formula  space group  case  expt.  method  result
YPd₂Al  Fm3̄m  -  -  r2SCAN  ρ 7.63 g cm⁻³; E_hull (compound itself excluded from the hull) 104 meV/atom; energy of cohesion 4.84 eV atom⁻¹; D(EF) 0.48 per eV per atom
La₂NiI₂  P6̄m2  -  -  r2SCAN  largest atom-resolved magnetic moment 0.14 Bohr magnetons; magnetization 0.06 T; spin polarization ratio at the Fermi energy (absolute value) 42 %; energy advantage of parallel spin alignment over the best alternative arrangement 45 meV per magnetic atom
B20 PdGa  -  -  -  r2SCAN  flat-surface solar absorptance 42 %; Q_LSP (−ε′/ε″) at 633 nm 0.00; reflectance at 633 nm 56 %; visible light transmittance of a film 10 nm thick 17 %; ΔR between polarizations at 633 nm 0 points; mean interband contribution to Im ε between 800 and 2500 nm 29.5
BiTi₂NCl₂  P3̄m1  -  -  r2SCAN  smallest eigenvalue of the plasma frequency tensor 0.71 eV; flat-surface solar absorptance 37 %; Q_LSP (−ε′/ε″) at 633 nm 0.35; reflectance at 633 nm 61 %; visible light transmittance of a film 10 nm thick 49 %
HfAuAl  P6₃/mmc  -  -  PET-MAD, harmonic (on a structure that the potential relaxed and DFT didn't)  minimum optical mode frequency at Γ from a machine-learning force field (MLFF, imaginary modes negative) -67 cm⁻¹; highest Γ-point phonon frequency without LO-TO splitting (machine-learning potential) 333 cm⁻¹; lowest cell-doubling zone-boundary phonon frequency (MLIP, imaginary modes shown as negative) -49 cm⁻¹; wavenumber of the largest imaginary mode from a machine-learned force field (written as negative, 0 if absent) -67 cm⁻¹; highest phonon frequency from a machine-learned interatomic potential 351 cm⁻¹
AgHg₂AsI₂  I4̄2d  -  -  r2SCAN+rVV10  magnetization M 0.0 Bohr magnetons per atom
spinel Lu₂CdS₄  -  -  band gap 2.5 eV (powder, 300 K, optical)  HSE06  calculated smallest direct band-gap energy Eg,dir 2.14 eV
LiNbSi₂O₇·3H₂O  P1  -  -  HSE06  calculated bandgap energy 5.4 eV
LiBaBr₃  Cmcm  -  -  r2SCAN  mean atomic volume 29 Å^3/atom
BIBO (BiB₃O₆)  -  -  -  r2SCAN  maximum thickness-extensional electromechanical coupling k_t² 21.6 %; maximum longitudinal piezoelectric coefficient d33 39.2 pC/N; maximum longitudinal piezoelectric constant e33 1.12 C m⁻²; maximum effective transverse piezoelectric coefficient e31,f 0.94 C m⁻²; g33,max 560.2 mV m/N; maximum energy harvesting figure of merit e31,f²/ε 10.9 GPa
BaRhCd₂F  I4/mmm  wavelength: 633, thickness: 10  -  r2SCAN, from the optical spectrum  plasma frequency of the Drude term 3.03 eV
LaSn2  Cmmm  -  -  PBEsol  intrinsic coherence length ξ0 731 nm; λ⟨ω²⟩ 61 meV²; λL (clean limit) 55 nm; ωln 8.5 meV